| compound | symmetry | system | functional | remark | result | lab value |
|---|---|---|---|---|---|---|
| Al-Co compound Al2Co | P4/mmm | - | r²SCAN | - | ρ_calc 4.285 g/cm^3; average nearest-neighbor distance 2.427 Å; cell length a 4.081 Å; c 2.627 Å; average Co-site bond length (10 nearest neighbors) 2.467 Å | - |
| Ni-In-Sn compound Ni2InSn | Fm-3m | biaxially strained by -2% in the (001) plane | GGA-PBE | - | ρ_calc 9.290 g/cm^3; average nearest-neighbor distance 2.733 Å; distance from indium to the closest atom in its first coordination shell 2.733 Å; maximum first-shell In–neighbour separation r_max 2.733 Å; relative change in the (001) interplanar spacing 2.917 % | - |
| ScGaAl2Sb4 | P4/mmm | - | r²SCAN | - | ρ_calc 5.595 g/cm^3; average nearest-neighbor distance 2.870 Å; cell length a 4.071 Å; c 11.74 Å; average Sb-site bond length (6 nearest neighbors) 2.898 Å | - |
| SnSiS4 | C2 | - | GGA-PBEsol | - | ρ_calc 2.850 g/cm^3; average nearest-neighbor distance 2.204 Å; cell length a 5.610 Å; unit-cell edge length b 11.09 Å; c 10.31 Å; ∠(a, c) of the conventional cell 92.84 degrees | - |
| BaFe2TiO6 | P4/mmm | - | GGA-PBEsol | doubtful | ρ_calc 6.226 g/cm^3; average nearest-neighbor distance 1.994 Å; cell length a 3.775 Å; c 7.353 Å; average Ti-site bond length (12 nearest neighbors) 2.507 Å | - |
| Li-In compound LiIn | Pm-3m | - | GGA-PBE | - | ρ_calc 5.161 g/cm^3; average nearest-neighbor distance 2.941 Å; cell length a 3.396 Å; average In-site bond length (8 nearest neighbors) 2.941 Å | LiIn (Fd-3m): density = 5.158 g/cm³ (single crystal, 293 K) |
| Ga2AlSb3 (gallium aluminum antimonide) | Imm2 | - | GGA-PBE | - | ρ_calc 4.888 g/cm^3; average nearest-neighbor distance 2.691 Å; cell length a 4.406 Å; unit-cell edge length b 13.20 Å; c 6.212 Å; average Sb-site bond length (4 nearest neighbors) 2.694 Å | - |
| titanium aluminum carbide 312 | P63/mmc | - | GGA-PBE | - | ρ_calc 4.218 g/cm^3; average nearest-neighbor distance 2.235 Å; cell length a 3.079 Å; c 18.66 Å; average distance from the Ti site to its first coordination shell 2.138 Å | density = 4.21 g/cm³, a = 3.08 Å (powder XRD) |
| Zr-Ag compound Zr3Ag | Pm-3m | biaxially strained by -1.5% in the (001) plane | GGA-PBEsol | - | ρ_calc 7.808 g/cm^3; average nearest-neighbor distance 3.026 Å; distance from silver to the closest atom in its first coordination shell 3.026 Å; maximum first-shell Ag–neighbour separation r_max 3.080 Å; relative change in the (001) interplanar spacing 2.006 % | - |
| SiGe5P8 | Pm | - | r²SCAN | - | ρ_calc 3.331 g/cm^3; average nearest-neighbor distance 2.298 Å; cell length a 9.848 Å; unit-cell edge length b 3.750 Å; c 9.893 Å; ∠(a, c) of the conventional cell 119.3 degrees | - |
| α-aluminum | - | - | r²SCAN | - | ρ_calc 2.813 g/cm^3; average nearest-neighbor distance 2.824 Å; cell length a 3.994 Å; average Al-site bond length (12 nearest neighbors) 2.824 Å | density = 2.7 g/cm³ (cubic, 293 K), a = 4.04 Å (fcc, 298 K) |
| CsCl-type rhodium aluminide | - | - | LDA | - | ρ_calc 8.399 g/cm^3; average nearest-neighbor distance 2.555 Å; cell length a 2.950 Å; average Rh-site bond length (8 nearest neighbors) 2.555 Å | density = 8.1 g/cm³ (X-ray), a = 2.981 Å (B2) |